DFT results

Task: estimate the DFT (r2SCAN) result for Tl2Pd5Se4S2 (C2/m).
Answer: net spin moment 0.00 μ_B/atom

Q: What does r²SCAN+rVV10 give for RbB2F7 (Imm2) (remark: without LO-TO splitting)?
A: The highest-frequency Γ mode without LO–TO splitting is 1235 cm-1.

Q: What does hybrid DFT (HSE06) give for LiCuIn2O4 (P-3m1)?
A: The theoretical E_g^dir is 2.84 eV.

Task: estimate the DFT (r2SCAN) result for Th3IrAl3Si2 (P-62m).
Answer: net spin moment 0.00 μ_B/atom

Task: estimate the r²SCAN+rVV10 result for β-gallium sesquiselenide (Cc).
Answer: D_calc 5.07 g cm⁻³, energy relative to competing phases -24 meV per atom and atomisation energy per atom 3.51 eV per atom
Experiment gives Ga2Se3 (phase not stated) a cohesive energy of 3.37 eV per atom (heats of formation).

Q: What does DFT (r2SCAN) give for diplatinum silicide (I4/mmm)?
A: The D_calc is 14.99 g cm⁻³, the atomisation energy per atom is 6.11 eV per atom and the density of states at the Fermi energy is 0.23 per eV per atom.
Experimentally, it has a density of 15.196 g/cm³ (α, ZrH2 type, at 34 at.% Si, X-ray density).

Q: What does DFT (r2SCAN) give for Ni3ZnN (Pm-3m)?
A: The D_calc is 8.21 g cm⁻³, the energy relative to competing phases is -8 meV per atom, the atomisation energy per atom is 4.22 eV per atom and the density of states at the Fermi energy is 0.48 per eV per atom.

Task: estimate the DFT (PBE) result for SrPtN (P4/mmm).
Answer: cell volume per atom 19.4 Å^3/atom

Task: estimate the r²SCAN, static, by perturbation theory result for Li2TlBi3F16 (P-4).
Answer: powder average of the second-order non-linear coefficient d at zero frequency 10.87 pm/V and maximum co-polarised NLO coefficient d in the static limit 14.84 pm/V

Q: What does r²SCAN, harmonic give for WNiB2 (P21/m)?
A: The edge wavenumber ratio ν_high/ν_low for the first gap in the r2SCAN lattice vibration spectrum (1 in the absence of a gap) is 1.44, the phonon cutoff frequency from r2SCAN is 853 cm-1, the minimum optical phonon frequency at q = 0 (r2SCAN, imaginary given as negative) is 111 cm-1, the mean vibration frequency of nickel atoms with the r²SCAN meta-GGA is 156 cm-1, the 1D u_rms(Ni) at 298 K (r2SCAN) is 0.085 Å and the 1D u_rms(Ni) at 0 K (r2SCAN) is 0.0454 Å.

Task: estimate the hybrid DFT (HSE06) result for CaWN3 (P1).
Answer: theoretical E_g^dir 2.02 eV and theoretical band-gap energy (incl. SOC) 1.78 eV

Q: What does hybrid DFT (HSE06) give for ZnSe2O4 (P21/c)?
A: The theoretical E_g^dir is 2.25 eV.

Q: What does r²SCAN+rVV10 give for BaZnOS (Cmcm)?
A: The static dielectric constant is 14.0.

Task: estimate the DFT (r2SCAN) result for BaP2O5F2 (C2).
Answer: E_form -2.80 eV per atom

Task: estimate the PBEsol, at 300 K with vibrations result for MgHfN2 (R-3m).
Answer: vibrationally corrected PBEsol equilibrium volume at 300 K 11.25 Å^3/atom

Q: What does DFT (r2SCAN) give for Ra2Ge (Fm-3m)?
A: The E_form is -0.45 eV per atom.

Task: estimate the DD-r²SCANH result for rhombohedral LTP.
Answer: DD-r2SCANH minimum direct gap minus fundamental gap 0.00 eV

Task: estimate the vdW-DF3-opt2 result for titanyl fluoride (P4/mmm).
Answer: E_form -3.33 eV per atom

Q: What does r²SCAN+rVV10 give for Ga2SnSiS6 (P1)?
A: The maximum electromechanical coupling coefficient k_t² is 8.4 %, the highest longitudinal piezoelectric charge constant is 38.9 pC/N, the maximum longitudinal piezoelectric constant e_33 is 0.64 C/m2, the maximum piezoelectric voltage constant g_33 is 295.8 mV m/N, the hydrostatic piezoelectric charge coefficient is 7.4 pC/N and the highest piezoelectric charge constant in shear is 72.8 pC/N.

Task: estimate the r²SCAN+rVV10 result for K2HfO3 (P63/mcm).
Answer: E_form -2.68 eV per atom

Task: estimate the DFT (r2SCAN) result for sodium trifluorozincate (Pnma).
Answer: D_calc 4.18 g cm⁻³, energy relative to competing phases -14 meV per atom and atomisation energy per atom 3.81 eV per atom

Task: estimate the r²SCAN+rVV10 result for Sr3OI4 (P-1).
Answer: cell volume per atom 34.5 Å^3/atom

Task: estimate the DFT (PBEsol) result for Pd5InBr (P4/mmm).
Answer: net spin moment 0.00 μ_B/atom

Task: estimate the the Bethe-Salpeter equation (on r²SCAN's bands, from G0W0's gap) result for Sn2(BO3)Cl (P321) (gap: G0W0).
Answer: theoretical E_opt (lowest bright exciton, QP gap from G0W0) 4.24 eV

Task: estimate the r²SCAN+rVV10 result for AgBiHgI6 (P312).
Answer: D_calc 6.35 g cm⁻³, energy relative to competing phases 63 meV per atom and atomisation energy per atom 2.02 eV per atom

Q: What does DFT (r2SCAN) give for ScMn2 (Cmcm)?
A: The D_calc is 5.12 g cm⁻³, the energy relative to competing phases is 7 meV per atom, the atomisation energy per atom is 3.63 eV per atom and the density of states at the Fermi energy is 0.76 per eV per atom.

Task: estimate the r²SCAN+rVV10 result for rubidium zinc phosphate (P21).
Answer: E_form -2.35 eV per atom

Q: What does DFT (r2SCAN) give for CuIn2S3Cl (R-3m)?
A: The E_form is -0.80 eV per atom.

Task: estimate the hybrid DFT (HSE06) result for KBi2VO6 (R3).
Answer: theoretical energy gap 2.69 eV

Task: estimate the isotropic Eliashberg theory in PBEsol result for ScTe (P4/nmm).
Answer: isotropic Migdal–Eliashberg critical temperature 0.3 K

Task: estimate the PBE0 result for Na2CaZrO4 (P1).
Answer: theoretical energy gap 6.02 eV

Q: What does DFT (r2SCAN) give for CsAgCl2 (Cmcm)?
A: The cell volume per atom is 30.1 Å^3/atom.
As measured, CsAgCl2 (Cmcm) has a volume of 29.84 Å³/atom (diffraction).